{"formula": "Ba2LaRuO6", "sg": "P-1", "xc": "mBJ", "max. atomic spin moment m_s [μB]": 2.123, "experimental value": "ordered moment = 1.96 μB (powder, for Ru, neutron diffraction)"}
{"formula": "TiTaCN", "sg": "P4/mmm, No. 123", "xc": "AM05", "electronic DOS in a window of about ±0.2 eV centered on the Fermi energy [states/eV per atom]": 0.365, "Fermi-surface average of v_F [10⁵ m/s]": 7.622}
{"formula": "Ho3Ni11C4", "sg": "P6/mmm, No. 191", "xc": "DFT-PBE", "ΔH_f [eV/atom]": -0.2}
{"formula": "W2Mo3N5", "sg": "P-6m2", "case": "+2.4% uniaxial strain along [0001], other dimensions held", "xc": "DFT-PBE", "remark": "doubtful", "total DOS at the Fermi energy [states/eV per atom]": 0.636, "strain energy E_s [meV per atom]": 11.70}
{"formula": "TiOF2", "sg": "P4/mmm", "case": "at 6 GPa", "xc": "DFT (LDA)", "remark": "doubtful", "effective mass of electrons [m₀]": 1.22}
{"formula": "TiAl (titanium aluminide)", "sg": "R-3m, No. 166", "xc": "AM05", "mean atomic volume [Å³/atom]": 16}
{"formula": "FePtNi3", "sg": "I4mm, No. 107", "xc": "DFT-PBE", "electronic DOS in a window of about ±0.2 eV centered on the Fermi energy [states/eV per atom]": 1.314, "spin polarisation near the Fermi level [%]": -67.49, "max. atomic spin moment m_s [μB]": 2.755}
{"formula": "Hg3S2Se", "sg": "Imm2, No. 44", "xc": "MACE-MPA-0 (machine-learned potential)", "mean atomic volume [Å³/atom]": 28}
{"formula": "ordered TiNiGe0.25Si0.75", "sg": "Pm, No. 6", "xc": "DFT-r2SCAN", "remark": "doubtful: it includes the strain energy of another functional's geometry", "ΔH_f [eV/atom]": -0.8}
{"formula": "CsLaTi2O6", "sg": "P4/mmm, No. 123", "xc": "SevenNet-0 (machine-learned potential)", "mean atomic volume [Å³/atom]": 13}
{"formula": "Nd3CoB5P2", "sg": "Cmcm", "xc": "DFT-PBE", "ΔH_f [eV/atom]": -0.3}
{"formula": "ordered GaP0.25Sb0.75", "sg": "Amm2, No. 38", "xc": "PET-OMat-S (machine-learned potential)", "mean atomic volume [Å³/atom]": 28}